Simulation summary

Task: estimate the r2SCAN result for K3Ag3As2 (R-3m).
Answer: cell length a 5.981 angstrom and lattice parameter c 21.46 angstrom
When K3Ag3As2 (R-3m) is measured, a = 5.99, c = 21.35 Å (diffraction).